When NaAu$_{2}$AlF$_{6}$ in R$\bar{3}$, No. 148 (in the NaAg$_{2}$AlF$_{6}$ lattice) is calculated with r²SCAN0, the calculated smallest valence-to-conduction band gap at the same k-point is 3.769 eV. We ran RS-DDH on Na$_{2}$CN$_{2}$ in C2/m, No. 12 and found that its calculated smallest valence-to-conduction band gap at the same k-point is 6.039 eV. We ran HSE06 on SiGe in P3m1, No. 156 (+4.5% equibiaxial strain in (0001)) and found that its calculated smallest valence-to-conduction band gap at the same k-point is 0.354 eV, its energy difference ΔE with respect to the unstrained lattice is 51.98 meV atom⁻¹ and its average in-plane stress (tensile positive) is 7.981 GPa. When SrNbNO$_{2}$ in P4mm, No. 99 is calculated with HSE06, the calculated smallest valence-to-conduction band gap at the same k-point is 3.346 eV. In the lab, SrNbNO2 (perovskite, I4/mcm) shows a band gap of 1.8 eV (powder, UV-vis diffuse reflectance spectroscopy). We ran RS-DDH on GeIBr$_{2}$ in C2/m, No. 12 (pressurized to 8 GPa) and found that its calculated smallest valence-to-conduction band gap at the same k-point is 3.108 eV. We ran HISS on Sn$_{3}$Si$_{7}$ in I$\bar{4}$m2, No. 119 (pressurized to 0.5 GPa) (remark: doubtful) and found that its calculated smallest valence-to-conduction band gap at the same k-point is 0.254 eV. We ran optPBE-vdW on LiZnP in P6$_{3}$mc, No. 186 and found that its calculated smallest valence-to-conduction band gap at the same k-point is 1.264 eV. When Cd$_{3}$Zn$_{3}$S$_{4}$Se$_{2}$ in P3m1, No. 156 is calculated with PBEsol, the calculated smallest valence-to-conduction band gap at the same k-point is 1.110 eV. We ran Hartree-Fock on K$_{2}$SnGeBr$_{6}$ in R3, No. 146 and found that its calculated smallest valence-to-conduction band gap at the same k-point is 6.417 eV. We ran r2SCAN on β-cristobalite SiO$_{2}$ in I$\bar{4}$2d, No. 122 (+1.5% equibiaxial strain in (110)) and found that its calculated smallest valence-to-conduction band gap at the same k-point is 6.423 eV. Measurements on unstrained SiO2 (P42/mnm) find an optical gap of 8.75 eV (single crystal, 290 K, optical absorption threshold). When Na$_{2}$MgZnAs$_{2}$ in P$\bar{4}$m2, No. 115 is calculated with HSE06, the calculated smallest valence-to-conduction band gap at the same k-point is 1.060 eV, the hole effective mass (harmonic mean over directions) is 0.193 m_0, the polycrystalline shear modulus in the Voigt-Reuss-Hill approximation is 21.32 GPa, the polycrystalline Young's modulus (Hill) is 55.29 GPa, the elastic tensor component C$_{11}$ is 76.31 GPa and the elastic tensor component C$_{12}$ is 37.18 GPa. When Ba$_{4}$S$_{3}$O in C2/m, No. 12 is calculated with PBEsol, the calculated smallest valence-to-conduction band gap at the same k-point is 2.030 eV. We ran HSE06 on CsPSSe$_{2}$ in Immm, No. 71 and found that its calculated smallest valence-to-conduction band gap at the same k-point is 2.413 eV. When Ba$_{2}$SrWO$_{6}$ in Fm$\bar{3}$m, No. 225 (in the Ba$_{2}$CaWO$_{6}$ lattice) is calculated with HSEsol, the calculated smallest valence-to-conduction band gap at the same k-point is 4.457 eV. We ran HSE06 on In3Ga5P2As6 in R3m and found that its calculated smallest valence-to-conduction band gap at the same k-point is 0.652 eV and its hole effective mass (harmonic mean over directions) is 0.161 m_0. We ran DD-PBE0 on KNaNb2O6 in Pm (-1.5% biaxial strain in the (001) plane) and found that its calculated smallest valence-to-conduction band gap at the same k-point is 4.758 eV.